First-principles data

Compound, Space group, System, experiment, Method, Result
Ga2AlN3, Immm, -, -, DFT-PBEsol, lattice constant a 2.947 Å; lattice constant b 4.166 Å; lattice constant c 8.844 Å; density 6.375 g/cm³; mean distance to the nearest neighbour 2.066 Å; shortest distance between two atoms 2.049 Å
InGaN2, P3m1, "substitutional Hg on the In site, 1-in-9 replacement", -, DFT-r2SCAN, lattice constant a 3.355 Å; lattice constant c 5.564 Å; mean distance from the doped site to its 4 nearest neighbours 2.240 Å; change in volume per atom 0.380 %
cubic BaZrO3, Pm-3m, "Hf substituting for Zr, 1 in 8", -, DFT-PBEsol, lattice constant a 4.178 Å; mean distance from the doped site to its 6 nearest neighbours 2.082 Å; change in volume per atom -0.201 %
tetragonal PbTiO3, P4mm, "Ag substituting for Pb, 25% Ag", -, DFT-PBE, lattice constant a 3.789 Å; lattice constant c 4.798 Å; change in volume per atom -1.983 %
HfMnCoNi, F-43m, "substitutional Fe on the Co site, with 25% iron", -, DFT (LDA), lattice constant a 5.889 Å; mean distance from the doped site to its 8 nearest neighbours 2.548 Å; change in volume per atom -0.050 %
NbMoS2Se2, P-6m2, -, -, r2SCAN+D3(BJ), lattice constant a 3.318 Å; lattice constant c 12.50 Å
Cd2HgS3, Imm2, "Al substituting for Cd, under -0.75% of biaxial strain in the (001) plane, 1 in 10", -, DFT-PBEsol, lattice constant a 4.104 Å; lattice constant b 12.30 Å; lattice constant c 5.870 Å; mean distance from the doped site to its 4 nearest neighbours 2.290 Å; change in volume per atom -0.516 %
Sc4InN5, I4/m, "Sn substituting for In, 1 in 4", -, DFT-r2SCAN, lattice constant a 7.172 Å; lattice constant c 4.539 Å; mean distance from the doped site to its 6 nearest neighbours 2.244 Å; change in volume per atom -0.381 %
ZrTa2C3, C2/m, "substitutional W on the Ta site (site 2 of 2), with 25% tungsten", -, DFT-PBEsol, lattice constant a 16.48 Å; lattice constant b 3.177 Å; lattice constant c 5.493 Å; mean distance from the doped site to its 6 nearest neighbours 2.227 Å; change in volume per atom -1.359 %
CoAgAl2, P4/mmm, -, -, DFT-PBEsol, lattice constant a 2.854 Å; lattice constant c 6.684 Å; density 6.733 g/cm³; mean distance to the nearest neighbour 2.540 Å; shortest distance between two atoms 2.451 Å
HfZrN2, P4/mmm, "substitutional Se on the N site (next to 4 Hf and 2 Zr), 1-in-16 replacement", -, DFT-PBEsol, lattice constant a 3.243 Å; lattice constant c 4.588 Å; mean distance from the doped site to its 6 nearest neighbours 2.505 Å; change in volume per atom 4.333 %
ZrTiS4, P-3m1, "substitutional Bi on the Ti site, 1-in-4 replacement", -, PBE+D3(BJ), lattice constant a 3.601 Å; lattice constant c 11.11 Å; mean distance from the doped site to its 6 nearest neighbours 2.672 Å; change in volume per atom 4.162 %
Li2Zn, R3m, -, -, DFT-PBE, lattice constant a 2.834 Å; lattice constant c 21.39 Å; density 2.654 g/cm³; mean distance to the nearest neighbour 2.814 Å; shortest distance between two atoms 2.813 Å
C54 TiGe2, Fddd, -, "a = 8.611, b = 5.031, c = 8.789 Å (powder XRD, on the paper's own axes), density = 6.69 g/cm³ (TiSi2 type, X-ray)", DFT-PBEsol, lattice constant a 4.994 Å; lattice constant b 8.525 Å; lattice constant c 8.739 Å; density 6.896 g/cm³; mean distance to the nearest neighbour 2.611 Å; shortest distance between two atoms 2.611 Å
Hg2SSe, P3m1, "substitutional I on the Se site, 1-in-9 replacement", -, DFT-r2SCAN, lattice constant a 4.319 Å; lattice constant c 7.076 Å; mean distance from the doped site to its 4 nearest neighbours 3.089 Å; change in volume per atom 2.287 %
Hf3ZrO8, P-4m2, "substitutional Ti on the Zr site, 1-in-4 replacement", -, DFT-PBE, lattice constant a 3.589 Å; lattice constant c 10.46 Å; mean distance from the doped site to its 4 nearest neighbours 1.892 Å; change in volume per atom -0.636 %
Hf2TiS6, C2/m, -, -, PBE+D3(BJ), lattice constant a 12.92 Å; lattice constant b 3.536 Å; lattice constant c 8.343 Å; density 5.380 g/cm³; mean distance to the nearest neighbour 2.475 Å; β of the conventional cell 104.6 °
Al7P2As5, R3m, "Ge substituting for Al (site 5 of 7), 14.3% Ge", -, DFT-PBE, lattice constant a 4.053 Å; lattice constant c 67.89 Å; mean distance from the doped site to its 4 nearest neighbours 2.438 Å; change in volume per atom 1.102 %
Pt2GeSi, Pmma, "substitutional As on the Ge site, 1-in-8 replacement", -, DFT-r2SCAN, lattice constant a 4.949 Å; lattice constant b 4.977 Å; lattice constant c 4.997 Å; mean distance from the doped site to its 6 nearest neighbours 2.575 Å; change in volume per atom 0.625 %
GeSi5, Imm2, "As substituting for Si (next to 4 Si), 4% As", -, DFT-PBEsol, lattice constant a 3.880 Å; lattice constant b 11.62 Å; lattice constant c 5.469 Å; mean distance from the doped site to its 4 nearest neighbours 2.429 Å; change in volume per atom 0.024 %
RuIr2NiAl4, R-3m, -, -, DFT-PBEsol, lattice constant a 4.189 Å; lattice constant c 20.45 Å; density 10.45 g/cm³; mean distance to the nearest neighbour 2.534 Å; shortest distance between two atoms 2.519 Å
tetragonal WSi2, I4/mmm, "Ga substituting for Si, 1 in 18", -, DFT-PBEsol, lattice constant a 3.204 Å; lattice constant c 7.858 Å; mean distance from the doped site to its 10 nearest neighbours 2.638 Å; change in volume per atom 0.615 %
Si2GeC, P63mc, "As substituting for C, 1 in 8", -, DFT-PBE, lattice constant a 3.567 Å; lattice constant c 11.89 Å; mean distance from the doped site to its 4 nearest neighbours 2.445 Å; change in volume per atom 5.760 %
TiMoSeTe3, P3m1, -, -, rev-vdW-DF2, lattice constant a 3.547 Å; lattice constant c 13.75 Å
MnFeCo, P3m1, -, -, DFT (LDA), lattice constant a 2.395 Å; lattice constant c 5.880 Å; density 9.647 g/cm³; mean distance to the nearest neighbour 2.370 Å; shortest distance between two atoms 2.357 Å
Ga4AlSb5, Imm2, -, -, DFT-r2SCAN, lattice constant a 4.350 Å; lattice constant b 21.73 Å; lattice constant c 6.136 Å; density 5.237 g/cm³; mean distance to the nearest neighbour 2.658 Å; mean distance from Sb to its 4 nearest neighbours 2.661 Å
HfZrO4, P-4m2, "La substituting for Hf, 1 in 4", -, DFT-PBE, lattice constant a 3.680 Å; lattice constant c 5.316 Å; mean distance from the doped site to its 4 nearest neighbours 2.414 Å; change in volume per atom 5.396 %
lithium disilicate (Li2Si2O5), P2, "substitutional vanadium on the Si site, 1-in-8 replacement", -, DFT-PBE, lattice constant a 5.901 Å; lattice constant b 4.879 Å; lattice constant c 8.039 Å; mean distance from the doped site to its 4 nearest neighbours 1.798 Å; change in volume per atom 2.055 %
K4SnTe4, P-43m, "substitutional As on the Te site, with 25% arsenic", -, DFT-PBEsol, lattice constant a 7.062 Å; mean distance from the doped site to its nearest neighbour 2.562 Å; change in volume per atom -3.178 %
Li3Ag3Sn2, Pmm2, -, -, DFT-PBE, lattice constant a 4.716 Å; lattice constant b 6.090 Å; lattice constant c 5.132 Å; density 6.555 g/cm³; mean distance to the nearest neighbour 2.909 Å; mean distance from Li to its 12 nearest neighbours 2.964 Å
Ga3P2Sb, P3m1, -, -, DFT-PBE, lattice constant a 4.047 Å; lattice constant c 20.08 Å
WMoSe2Te2, P3m1, "substitutional S on the Se site (site 1 of 4), 1-in-12 replacement", -, rev-vdW-DF2, lattice constant a 3.410 Å; lattice constant c 27.08 Å; mean distance from the doped site to its 3 nearest neighbours 2.425 Å; change in volume per atom -0.514 %